DFT results

Cs3NaZn2F8 (P-3m1) | DFT-HSE06 | calculated energy gap: 7.36 eV
CoPt3 (P4/mmm) | DFT-r2SCAN | cell volume per atom: 14.3 Å3/atom [experiment: CoPt3 (Pm-3m): volume = 14.06 Å³/atom (diffraction)]
K3YAs2S8 (C2/c) | r²SCAN+rVV10 | closest As–S contact distance: 2.13 Å | closest Y–S contact distance: 2.77 Å | closest K–S contact distance: 3.12 Å
BaLaTe4 (C2/m) | r²SCAN+rVV10 | bulk modulus B0: 37 GPa
Co2VGa (P4/mmm) | DFT-r2SCAN | closest Co–V contact distance: 2.45 Å | closest Co–Ga contact distance: 2.52 Å
TlMn2SbCl8 (C2/m) | r²SCAN+U+rVV10 | electron effective mass along the b axis: 0.58 m0 | effective electron mass at 10° to the c direction: 0.91 m0 | effective mass of conduction electrons along a direction inclined 10° to the reciprocal lattice vector a*: 3.5 m0
NbPd5Ag2 (I4/mmm) | DFT-r2SCAN | closest Nb–Pd contact distance: 2.73 Å | nearest-neighbour spacing d(Pd–Pd): 2.73 Å | nearest-neighbour spacing d(Ag–Ag): 2.83 Å
Zr4AlC2P (P-6m2) | DFT-r2SCAN | mean net atomic charge of Zr from Bader analysis: 1.72 e | mean net atomic charge of Al from Bader analysis: -0.98 e | mean net atomic charge of C from Bader analysis: -2.16 e | mean net atomic charge of P from Bader analysis: -1.56 e
HgUBr3 (R-3) | r²SCAN+rVV10 | centroid of the occupied Br 4p PDOS (E_VBM = 0): -4.03 eV
Nb2IrPd (P4/mmm) | DFT-r2SCAN | DOS at EF: 0.76 per eV per atom
Zn3Cr4PaO12 (Im-3) | r²SCAN+U | N_3d(EF) of Zn in states/(eV·Zn atom): 0.043 | N_3d(EF) of Cr in states/(eV·Cr atom): 0.94 | N_6d(EF) of Pa in states/(eV·Pa atom): 0.058 | N_5f(EF) of Pa in states/(eV·Pa atom): 0.15 | N_2p(EF) of O in states/(eV·O atom): 0.22
Cu14AuGa (Amm2) | DFT-r2SCAN | 4p orbital population per Ga atom (occupied states): 2.9 | normalized first moment of the occupied Ga 4p projected density of states about EF: -4.42 eV